CdSb-type zinc monoarsenide, r²SCAN-relaxed geometry by G0W0@HSE06 => calculated band gap 0.97 eV; vs experiment: band gap = 0.9 eV (diffuse reflectance)